Calculated properties

PBE gives PtSi (platinum monosilicide) [P2_13] a ρ of 12.16 g/cm3, an average nearest-neighbour interatomic distance of 2.464 Å, an a-axis lattice constant of 4.958 Å and a mean distance d_avg of the 13 nearest atoms from the Pt site of 2.914 Å. When PtSi (MnP type, Pnma) is measured, the density is 12.394 g/cm³ (X-ray density).
PBE gives Cd3STe2 [P-3m1] a ρ of 6.630 g/cm3, an average nearest-neighbour interatomic distance of 2.931 Å, an a-axis lattice constant of 4.169 Å, a cell parameter along the c axis of 10.39 Å and a mean distance d_avg of the 6 nearest atoms from the Cd site of 2.968 Å.
r²SCAN gives In4P2AsSb [P-4m2] a ρ of 5.206 g/cm3 and an average nearest-neighbour interatomic distance of 2.621 Å.
PBEsol gives TaCrCN [P3m1] a ρ of 11.21 g/cm3, an average nearest-neighbour interatomic distance of 2.089 Å, an a-axis lattice constant of 2.845 Å, a cell parameter along the c axis of 5.471 Å and a mean distance d_avg of the 6 nearest atoms from the Cr site of 2.067 Å.
PBEsol predicts that RbTi2CP [P4mm] has a ρ of 3.296 g/cm3, an average nearest-neighbour interatomic distance of 2.340 Å, an a-axis lattice constant of 4.038 Å, a cell parameter along the c axis of 6.927 Å and an average distance from the Rb site to its first coordination shell of 3.000 Å.
PBEsol gives Pd (palladium) [R-3m] a ρ of 12.13 g/cm3, an average nearest-neighbour interatomic distance of 2.728 Å, an a-axis lattice constant of 2.728 Å, a cell parameter along the c axis of 20.34 Å and a mean distance d_avg of the 12 nearest atoms from the Pd site of 2.742 Å. When Pd (Fm-3m) is measured, the density is 12 g/cm³ (at STP).
PBEsol predicts that NaMg4LaSb4 [P2/m] has a ρ of 4.343 g/cm3, an average nearest-neighbour interatomic distance of 2.922 Å, an a-axis lattice constant of 7.535 Å, a b-axis lattice constant of 4.678 Å, a cell parameter along the c axis of 8.095 Å and a conventional-cell β of 90.32 degrees.
PBEsol predicts that cubic cesium strontium bromide [Pm-3m] has a ρ of 3.716 g/cm3, an average nearest-neighbour interatomic distance of 3.196 Å, an a-axis lattice constant of 5.903 Å and a mean distance d_avg of the 6 nearest atoms from the Sr site of 2.951 Å.
PBEsol gives ordered GaSb0.25As0.75 [P-43m] a ρ of 5.376 g/cm3, an average nearest-neighbour interatomic distance of 2.490 Å, an a-axis lattice constant of 5.781 Å and a mean distance d_avg of the 4 nearest atoms from the Sb site of 2.587 Å.
r²SCAN gives CaBaSn2O6 [P4/mmm] a ρ of 6.252 g/cm3, an average nearest-neighbour interatomic distance of 2.194 Å, an a-axis lattice constant of 4.080 Å, a cell parameter along the c axis of 8.152 Å and a mean distance d_avg of the 12 nearest atoms from the Ba site of 2.926 Å.
LDA predicts that RuCuAl6 intermetallic [P-6m2] has a ρ of 4.588 g/cm3, an average nearest-neighbour interatomic distance of 2.468 Å, an a-axis lattice constant of 4.237 Å, a cell parameter along the c axis of 7.603 Å and a mean distance d_avg of the 11 nearest atoms from the Ru site of 2.628 Å.
rev-vdW-DF2 predicts that tolbachite (copper dichloride) [C2/m] has a ρ of 3.473 g/cm3, an average nearest-neighbour interatomic distance of 2.286 Å, an a-axis lattice constant of 6.833 Å, a b-axis lattice constant of 3.316 Å, a cell parameter along the c axis of 6.528 Å and a conventional-cell β of 119.6 degrees. Experiment gives it a density of 3.386 g/cm³ (anhydrous) and a = 6.799, b = 3.294, c = 6.772 Å (monoclinic layered, 2.55 K, neutron powder diffraction, on the paper's own axes).
r²SCAN predicts that rhombohedral copper scandium oxide has a ρ of 4.589 g/cm3, an average nearest-neighbour interatomic distance of 1.895 Å, an a-axis lattice constant of 3.216 Å, a cell parameter along the c axis of 17.03 Å and a mean distance d_avg of the 6 nearest atoms from the Sc site of 2.117 Å. Experimentally, it has a = 3.22, c = 17.099 Å (delafossite).
rev-vdW-DF2 gives MoPtS4 [P2/m] a ρ of 6.248 g/cm3, an average nearest-neighbour interatomic distance of 2.415 Å, an a-axis lattice constant of 5.247 Å, a b-axis lattice constant of 3.405 Å, a cell parameter along the c axis of 6.237 Å and a conventional-cell β of 91.14 degrees.
PBE+D3(BJ) predicts that SnS2 (stannic sulfide) [I-42d] has a ρ of 3.825 g/cm3, an average nearest-neighbour interatomic distance of 2.422 Å, an a-axis lattice constant of 5.503 Å, a cell parameter along the c axis of 10.48 Å and a shortest Sn nearest-neighbor distance of 2.422 Å. As measured, SnS2 (P-3m1) has a density of 4.5 g/cm³ (288 to 298 K).
PBE gives CoCuAl2 [P4/mmm] a ρ of 5.859 g/cm3, an average nearest-neighbour interatomic distance of 2.505 Å, an a-axis lattice constant of 2.887 Å, a cell parameter along the c axis of 6.001 Å and a mean distance d_avg of the 8 nearest atoms from the Co site of 2.475 Å.
r²SCAN gives orthorhombic LaYO3 [Pnma] (started as Pnma) a ρ of 6.003 g/cm3, an average nearest-neighbour interatomic distance of 2.276 Å, an a-axis lattice constant of 6.087 Å, a b-axis lattice constant of 8.525 Å, a cell parameter along the c axis of 5.881 Å and a shortest Y nearest-neighbor distance of 2.241 Å. Measurements on it find a = 5.89, b = 6.086, c = 8.511 Å (orthorhombic perovskite, Pbnm setting, on the paper's own axes).
r²SCAN predicts that PbTiO3 [Imma] has a ρ of 8.233 g/cm3, an average nearest-neighbour interatomic distance of 2.111 Å, an a-axis lattice constant of 5.570 Å, a b-axis lattice constant of 7.871 Å, a cell parameter along the c axis of 5.577 Å and a mean distance d_avg of the 12 nearest atoms from the Pb site of 2.786 Å. As measured, PbTiO3 (P4mm) has a density of 7.9 g/cm³ (single crystal).
PBEsol predicts that alpha-cristobalite silicon(IV) oxide [P4_12_12] (uniaxial strain ∥ [001]: +2%) has a ρ of 2.169 g/cm3, an average nearest-neighbour interatomic distance of 1.619 Å, a minimum first-shell distance around O of 1.619 Å, a maximum first-shell O–neighbour separation r_max of 1.620 Å and a strain averaged over the two transverse directions of 0.339 %. In experiments on unstrained SiO2 (cristobalite, P41212), the density is 2.26 g/cm³ (X-ray density, phase in fly ash sintered at 1200 C, X-ray diffraction).
r²SCAN gives InAsO4 (indium orthoarsenate) [P3_121] a ρ of 4.713 g/cm3, an average nearest-neighbour interatomic distance of 1.756 Å, an a-axis lattice constant of 5.054 Å, a cell parameter along the c axis of 12.12 Å and a mean distance d_avg of the 4 nearest atoms from the As site of 1.698 Å.
PBEsol gives Cd3Mg3S5Te [P3m1] a ρ of 3.858 g/cm3, an average nearest-neighbour interatomic distance of 2.499 Å, an a-axis lattice constant of 4.144 Å, a cell parameter along the c axis of 20.20 Å and a mean distance d_avg of the 4 nearest atoms from the Mg site of 2.479 Å.
LDA predicts that Cu2AsBr [R3m] has a ρ of 6.115 g/cm3, an average nearest-neighbour interatomic distance of 2.302 Å, an a-axis lattice constant of 3.525 Å and an average distance from the Cu site to its first coordination shell of 2.364 Å.
PBE gives CuAu-ordered Ga0.5Al0.5As a ρ of 4.328 g/cm3, an average nearest-neighbour interatomic distance of 2.483 Å, an a-axis lattice constant of 4.062 Å, a cell parameter along the c axis of 5.732 Å and a mean distance d_avg of the 4 nearest atoms from the As site of 2.486 Å.
PBE gives Hf3CN2 [Immm] a ρ of 13.31 g/cm3, an average nearest-neighbour interatomic distance of 2.276 Å, an a-axis lattice constant of 3.237 Å, a b-axis lattice constant of 4.564 Å, a cell parameter along the c axis of 9.718 Å and a mean distance d_avg of the 6 nearest atoms from the Hf site of 2.287 Å.
r²SCAN predicts that hafnium niobium nitride (Hf2NbN3) [Cmcm] has a ρ of 12.08 g/cm3, an average nearest-neighbour interatomic distance of 2.211 Å, an a-axis lattice constant of 4.482 Å, a b-axis lattice constant of 13.48 Å and a cell parameter along the c axis of 4.477 Å.
r²SCAN predicts that potassium magnesium scandium hydride (KMgScH6) [P-6m2] has a ρ of 2.071 g/cm3, an average nearest-neighbour interatomic distance of 2.107 Å, an a-axis lattice constant of 5.795 Å, a cell parameter along the c axis of 3.154 Å and a mean distance d_avg of the 6 nearest atoms from the Sc site of 2.006 Å.
PBE gives Cd2Sn2SeTe3 [P4/mmm] a ρ of 6.511 g/cm3, an average nearest-neighbour interatomic distance of 3.038 Å, an a-axis lattice constant of 4.352 Å, a cell parameter along the c axis of 12.44 Å and a mean distance d_avg of the 6 nearest atoms from the Cd site of 3.090 Å.
PBEsol gives bcc vanadium metal a ρ of 6.481 g/cm3, an average nearest-neighbour interatomic distance of 2.569 Å, an a-axis lattice constant of 2.966 Å and a mean distance d_avg of the 8 nearest atoms from the V site of 2.569 Å. In experiments on V (Im-3m), the density is 6.09 g/cm³ (bcc, 293 K) and a = 3.017 Å (diffraction).
PBE predicts that strontium bismuth copper oxide (SrBiCuO3) [Cmcm] has a ρ of 7.282 g/cm3, an average nearest-neighbour interatomic distance of 2.224 Å, an a-axis lattice constant of 3.483 Å, a b-axis lattice constant of 11.66 Å, a cell parameter along the c axis of 9.168 Å and an average distance from the O site to its first coordination shell of 2.117 Å.
PBEsol gives LiNiO2 (lithium nickel dioxide) [P-4m2] a ρ of 4.149 g/cm3, an average nearest-neighbour interatomic distance of 1.846 Å, an a-axis lattice constant of 2.718 Å, a cell parameter along the c axis of 10.58 Å and a mean distance d_avg of the 4 nearest atoms from the Li site of 1.963 Å. As measured, LiNiO2 (R-3m) has a density of 4.78 g/cm³.
PBE predicts that AsP4TaO10 [Pc] has a ρ of 3.716 g/cm3, an average nearest-neighbour interatomic distance of 1.659 Å, an a-axis lattice constant of 7.922 Å, a b-axis lattice constant of 9.948 Å, a cell parameter along the c axis of 6.624 Å and a conventional-cell β of 112.5 degrees.
PBE predicts that ruthenium cobalt iridium silicide (RuCoIrSi6) [Imm2] has a ρ of 6.722 g/cm3, an average nearest-neighbour interatomic distance of 2.328 Å, an a-axis lattice constant of 3.810 Å, a b-axis lattice constant of 6.113 Å, a cell parameter along the c axis of 11.04 Å and a mean distance d_avg of the 8 nearest atoms from the Ir site of 2.507 Å.